BiSbS3 in R3m by PBE+D3(BJ) -> average volume per atom 24.5 Å3/atom
ZrSi3O8 in P3m1 by AM05 -> average volume per atom 20.2 Å3/atom
rock-salt CrN in Fm-3m by MACE-MPA-0 (machine-learned potential) (remark: not the ground state) -> average volume per atom 8.7 Å3/atom; vs experiment: volume = 8.92 Å³/atom (diffraction)
Rb2CuSbCl6 in Fm-3m by r²SCAN -> average volume per atom 27.2 Å3/atom
GaAl2As3 in Imm2 by r2SCAN+rVV10 -> average volume per atom 22.7 Å3/atom
Mo5Ge3 in I4/mcm, +1.6% biaxial strain in the (001) plane by PBE -> average volume per atom 15.6 Å3/atom
GaAlN2 in P3m1, +1.5% biaxial strain in the (0001) plane by PBEsol -> average volume per atom 11.2 Å3/atom
WMoS4 in P-6m2, at 6 GPa by GFN1-xTB (tight binding) -> average volume per atom 16.0 Å3/atom
4H-SiC in P63mc, +3% uniaxial strain along [0001] by EDIP (force field) -> average volume per atom 10.6 Å3/atom; vs experiment: unstrained SiC (24-layer polytype, R3m): volume = 10.37 Å³/atom (diffraction)
MgCd2PAs in P3m1, +1.2% uniaxial strain along [11-20] by PBE -> average volume per atom 22.0 Å3/atom
ScAlN2 in R-3m by PET-OMat-S (machine-learned potential) -> average volume per atom 10.0 Å3/atom
CoPt2Ni in Cmmm, +2% biaxial strain in the (010) plane by PET-OMat-S (machine-learned potential) -> average volume per atom 13.6 Å3/atom
CoCu in Cmmm by PBEsol -> average volume per atom 10.9 Å3/atom
CaCdAsBr in Pmm2, at 2 GPa by PBE -> average volume per atom 25.3 Å3/atom
Y2TlGaO6 in R3 by MACE-MPA-0 (machine-learned potential) -> average volume per atom 13.6 Å3/atom
GeC7 in P-43m by PET-OMAD-S+D3(BJ) (machine-learned potential) -> average volume per atom 7.0 Å3/atom